Within r2SCAN, Zr4W5Mo3 in R-3m is found to have a bulk modulus of 212 GPa.
Within r2SCAN, Ga2Be6Cd27S35 (01-1) in P1, triclinic is found to have a surface energy of 0.6 J/m2.
Co7Ge4 in P6_3/mmc, hexagonal was studied in r2SCAN, where its formation energy equals 0.0 eV/atom.
Pt5NiCo3 (001) in C2, monoclinic was studied in r2SCAN, where its surface energy equals 1.6 J/m2.
TcTa15LaBa7O48 in P3, trigonal was studied in r2SCAN, where its formation energy equals -3.2 eV/atom.
Within r2SCAN, Sc3N2S in P6_3/mmc, hexagonal is found to have a density of 4.05 g/cm³, an energy above competing phases of 21 meV/atom, a cohesive energy of 6.24 eV/atom and a states at Fermi level of 0.21 per eV per atom.
Within r2SCAN, Mo2FeNiCa2Sr2O12 in P2_1/c, monoclinic is found to have a volume of 12 Å³/atom.
Within r2SCAN, AuPt5Ni26Ge31B in Pm, monoclinic is found to have a magnetic moment of 0.0 μB/atom.
Dy15AsO24 in P1, triclinic was studied in r2SCAN, where its volume equals 15 Å³/atom.
HgBe7Te8 in Pm was studied in r2SCAN, where its density equals 5.53 g/cm³, its energy above competing phases equals 38 meV/atom and its cohesive energy equals 3.22 eV/atom.
Within r2SCAN, VMn8Si2B9 in Cmcm is found to have a density of 6.17 g/cm³, an energy above competing phases of 30 meV/atom, a cohesive energy of 5.24 eV/atom and a states at Fermi level of 0.26 per eV per atom.
In8Ga7Al16RhO48 in P2 was studied in HSE06, where its magnetic moment equals 0.0 μB/atom.
Cd3Sb2O6 (110) in Pbam, orthorhombic was studied in r2SCAN, where its ionization potential equals 5.9 eV.
NbTaLi2O6 in R3, rhombohedral was studied in r2SCAN, where its formation energy equals -2.9 eV/atom.
Li2Ba2AgAsTe2 in P63/mmc was studied in r2SCAN, where its electronic permittivity by r2SCAN equals 7.49.
As measured, ZrN (Fm-3m) has a volume of 11.99 Å³/atom (diffraction). cubic zirconium mononitride was studied in r2SCAN, where its volume equals 12 Å³/atom.
TlGa3B4O12 in P2_1/c, monoclinic was studied in r2SCAN+rVV10, where its magnetic moment equals 0.0 μB/atom.
WV2Hf2O12 in Pbcn, orthorhombic was studied in HSE06, where its calculated least direct gap equals 4.73 eV.
SnTe in Pnma was studied in rev-vdW-DF2, where its magnetic moment equals 0.0 μB/atom.
BePt7Mn8 (111) in I4/mmm, tetragonal was studied in r2SCAN, where its surface energy equals 1.6 J/m2.
Within HSE06, AlGaSb2 in I-42d, tetragonal is found to have a calculated least direct gap of 1.57 eV.
Sn7Pd8Hf9 in F-43m, cubic was studied in r2SCAN, where its density equals 10.66 g/cm³ and its cohesive energy equals 5.36 eV/atom.
Within r2SCAN+U, TiFe2SrBa2O8 (103) in P4/mmm, tetragonal is found to have a surface energy of 1.1 J/m2.
Ruddlesden-Popper Fe2Sr3O7 was studied in r2SCAN+U, where its calculated band gap equals 0.0 eV.
Li on the Zn site in Zn7CdMg2Te2O16 in C222_1, orthorhombic was studied in the study of a defect (r2SCAN, against HSE06's band edges, with one trapped carrier's self-interaction removed), where its dopant's formation energy in mid-gap equals 0.85 eV.
Experiment gives MnO2 (β, P42/mnm) a band gap of 0.26 eV. 1T-MnO2 in P-3m1 was studied in r2SCAN+rVV10, where its calculated band gap equals 2.2 eV.
Within r2SCAN, Pb7La in Fm-3m, cubic is found to have a volume of 31 Å³/atom.
Zn13Ir24Si11 in P-3m1, trigonal was studied in r2SCAN, where its formation energy equals -0.5 eV/atom.
zinc blende GeSi was studied in r2SCAN, where its magnetic moment equals 0.0 μB/atom.
Within r2SCAN, VCuAg2O4 in Cc, monoclinic is found to have a density of 6.15 g/cm³, an energy above competing phases of 33 meV/atom and a cohesive energy of 4.53 eV/atom.
Within HSE06, Ba2ZnWO6 in Fm-3m (remark: with a line 83% as strong at 576 cm⁻¹) is found to have a strongest infrared line in HSE06 of 303 cm⁻¹.
ditungsten boride in I4/mcm, tetragonal was studied in r2SCAN, where its bulk modulus equals 349 GPa.